DFT results

With PBEsol, we obtain for NbVRu in I4mm a bulk modulus of 241 GPa.
With r2SCAN, we obtain for ordered In0.4Al0.6N in R-3m (+1% uniaxial strain along [11-20]) a volume of 10.0 Å³/atom.
Calculations on As4SiS8 in F-43m with r2SCAN yield a static permittivity of 27.7.
Calculations on MgBeGe2P4 in I-4 (-1% biaxial strain in the (110) plane) with PBEsol yield an energy relative to the unstrained cell of 1.942 meV/atom and a mean in-plane stress, positive in tension of -1.599 GPa.
With r2SCAN, we obtain for α-AgGaO2 in R-3m (at 2.5 GPa) a change in volume of -1.519 %.
With LAK, we obtain for Mg2Sc6C in Fm-3m a density of states within about 0.2 eV of the Fermi level of 0.838 states/eV per atom.
Calculations on ordered LiMg0.5Cd0.5As in P-4m2 with AFQMC yield a cohesive energy of 2.701 eV/atom.
Calculations on Pb3Mg3Se5Te in P3m1 with r2SCAN yield a mean electron mass of 0.60 m_e.
With r²SCAN+rVV10, we obtain for Ca2Rh3Co2B4 in Fmmm an energy of formation of -0.52 eV/atom.
With r2SCAN, we obtain for BaSrCa2P2O in I4mm (-0.5% uniaxial strain along [001]) a calculated smallest direct gap of 1.130 eV.
As measured, Co2B (I4/mcm) has a volume of 8.85 Å³/atom (diffraction). With MS1, we obtain for Co2B in I4/mcm a volume of 8.6 Å³/atom.
Calculations on Nb2Pt3 in Immm with HSE06 yield a volume of 15.9 Å³/atom.